DFT results

r2SCAN+rVV10 run on Sc₂MgGeP₄ (#11) finished: cell volume per atom = 19.3 A^3/atom
r2SCAN+rVV10 run on hafnium tungsten oxide (HfWO₅) (#2) finished: cell volume per atom = 12.1 A^3/atom
r²SCAN run on Ti-Co-Rh-In compound Ti₂Co₃RhIn₂ (#224) finished: cell volume per atom = 14.6 A^3/atom
r²SCAN run on magnesium zinc molybdenum nitride (MgZnMo₂N₄) (#164) finished: cell volume per atom = 9.7 A^3/atom
r²SCAN run on Ti₅B₈N (#166) finished: cell volume per atom = 8.7 A^3/atom
r²SCAN run on pyrochlore Tb₂Ru₂O₇ finished: cell volume per atom = 12.0 A^3/atom
r2SCAN+rVV10 run on Cu2Hg2SiSe5 (P-4) finished: cell volume per atom = 23.4 A^3/atom
r²SCAN run on LiSiBO4 (Pc) finished: cell volume per atom = 9.4 A^3/atom [measured: LiSiBO4 (I-4): volume 9.29 Å³/atom (diffraction)]
r2SCAN+rVV10 run on strontium yttrium aluminum oxide (Sr₂YAlO₅) (#14) finished: cell volume per atom = 14.4 A^3/atom
r2SCAN+rVV10 run on platinum indium selenide (PtIn₂Se₅) (#166) finished: cell volume per atom = 25.6 A^3/atom
r2SCAN+rVV10 run on tin ruthenium selenide (SnRu₂Se₄) (#12) finished: cell volume per atom = 20.3 A^3/atom
r²SCAN run on ZnFe2GeN4 (I212121) finished: cell volume per atom = 11.2 A^3/atom
r²SCAN run on strontium scandium zirconium nitride (SrScZrN₃) (#186) finished: cell volume per atom = 13.5 A^3/atom
r2SCAN+rVV10 run on PtSi₂As₄ (#146) finished: cell volume per atom = 20.8 A^3/atom
r²SCAN run on TiMoGe2 (Pbam), no spin finished: cell volume per atom = 16.0 A^3/atom
r2SCAN+rVV10 run on sodium tin sulfide (Na₂Sn₃S₄) (#166) finished: cell volume per atom = 23.6 A^3/atom
PBEsol run on NbW3O8 (Pmmm) finished: cell volume per atom = 11.1 A^3/atom
r²SCAN run on Zr₂GeO₂ (#59) finished: cell volume per atom = 14.5 A^3/atom
r2SCAN+rVV10 run on RuSi2As4 (Pbca), no spin finished: cell volume per atom = 18.8 A^3/atom
r2SCAN+U+rVV10 run on CoWO₃(CO₃) (#7) finished: cell volume per atom = 10.6 A^3/atom
r²SCAN run on Sc-Mn compound Sc₂Mn₅ (#5) finished: cell volume per atom = 16.8 A^3/atom
r2SCAN+rVV10 run on chromium iridium oxide (CrIr₂O₇) (#36) finished: cell volume per atom = 10.7 A^3/atom
r2SCAN+U run on Sr5Fe3F19 (Cc) finished: cell volume per atom = 13.9 A^3/atom
r²SCAN run on Cs₄(CN)Br₃ (#39) finished: cell volume per atom = 35.6 A^3/atom
r2SCAN+rVV10 run on BiB₂Se₆ (#136) finished: cell volume per atom = 24.0 A^3/atom
r²SCAN run on Mo3C2H (P-6m2) finished: cell volume per atom = 9.8 A^3/atom
r2SCAN+rVV10 run on CuPI₅ (#1) finished: cell volume per atom = 36.3 A^3/atom
r2SCAN+rVV10 run on Ho₂CrO₂S₄ (#11) finished: cell volume per atom = 17.9 A^3/atom
r²SCAN run on Ti₄Mn₆GeSi (#164) finished: cell volume per atom = 13.8 A^3/atom
r2SCAN+U+rVV10 run on cobalt indium fluoride (CoInF₇) (#8) finished: cell volume per atom = 13.3 A^3/atom
r²SCAN run on PbGeO₄ (#13) finished: cell volume per atom = 11.3 A^3/atom
r2SCAN+U run on copper palladium oxide (CuPdO₂) (#98) finished: cell volume per atom = 11.6 A^3/atom